Simulation summary

Cd2Hg2S3Se (Amm2, no. 38) was studied in DFT-PBEsol (remark: doubtful: the gap is so narrow that the bands may be crossed or inverted), where its computed bandgap equals 0.0 eV. TiNi3Li2 (P4/mmm, no. 123) was studied in DFT-HSE06, where its computed bandgap equals 0.0 eV. Within GW (G₀W₀@PBE), CsRbLi2HfSe4 (P2, no. 3) is found to have a computed bandgap of 4.1 eV. Within MN12-SX, Pb3CdTe2S2 (Pmmm, no. 47) is found to have a computed bandgap of 0.8 eV. Within DFT-HSE06, NbAlN2 (I4_1/amd, no. 141) is found to have a computed bandgap of 0.0 eV. Experimentally, unstrained PtTe (R-3m) has a band gap of 0 eV (a metal, no gap). PtTe (R-3m, no. 166) (under uniaxial strain of -1.2% in the [1-100] direction) was studied in HSE06+D3(BJ), where its computed bandgap equals 0.0 eV. Within r2SCAN+D4, CaCdSi (Cmcm, no. 63) is found to have a computed bandgap of 0.0 eV. VMn2Al (I4/mmm) was studied in DFT-r2SCAN (remark: doubtful), where its computed bandgap equals 0.0 eV. Within DFT-HSE06, CsRb3Na2P2 (P3m1, no. 156) is found to have a computed bandgap of 0.8 eV. K2Li2Cd2Se3S (C2, no. 5) (in the unit cell of Rb2Li2Cd2Se3S) was studied in mBEEF, where its computed bandgap equals 2.3 eV. Within DFT-PBEsol, ZrNi2As2 (P-3m1, no. 164) is found to have a computed bandgap of 0.0 eV. Within DFT-HSE06, Zr5Al (Cmmm, no. 65) (in the unit cell of Zr5In) is found to have a computed bandgap of 0.0 eV. Ag5BrI4 (I4/mmm, no. 139) ((110) in-plane biaxial strain of +2%) was studied in DFT-HSE06, where its computed bandgap equals 1.8 eV. Mo2Ru2CoIrSi6 (Fmm2, no. 42) (shear strain of +1.2% between the [010] and [001] directions) was studied in HISS, where its computed bandgap equals 0.0 eV. In2SnS5 (P1) (on the lattice of In2SnSe5) was studied in HISS, where its computed bandgap equals 3.0 eV. As measured, Bi0.5Na0.5TiO3 (rhombohedral perovskite, R3c) has a band gap of 3.3 eV. Within HISS, NaTi2BiO6 (R3) is found to have a computed bandgap of 4.6 eV. Within DFT-HSE06, HgZnCdSe3 (Cc) is found to have a computed bandgap of 1.1 eV. Within DFT-r2SCAN, Ta2Pd (P4/nmm) (at 2 GPa) is found to have a computed bandgap of 0.0 eV. As measured, unstrained BeS (F-43m) has a band gap of 5.5 eV. Within DD-r2SCANH, BeS (P4_2/mnm, no. 136) (under uniaxial strain of -0.5% in the [001] direction) is found to have a computed bandgap of 4.9 eV. Within DFT-HSE06, Ra2ZrSnO6 (Fm-3m, no. 225) ((001) in-plane biaxial strain of +1%) is found to have a computed bandgap of 5.3 eV. LaO2 (C2/m, no. 12) was studied in DFT-r2SCAN, where its computed bandgap equals 3.9 eV. AgCu2PS4 (I-42m, no. 121) was studied in DFT-PBEsol, where its computed bandgap equals 1.2 eV. Within DFT-HSE06, In3SbTe2 (Immm) is found to have a computed bandgap of 0.0 eV. As measured, unstrained ZnO (zinc blende, F-43m) has a band gap of 3.27 eV. Within DFT-HSE06, zincblende ZnO (shear strain of +3.38% between the [001] and [110] directions) is found to have a computed bandgap of 2.2 eV.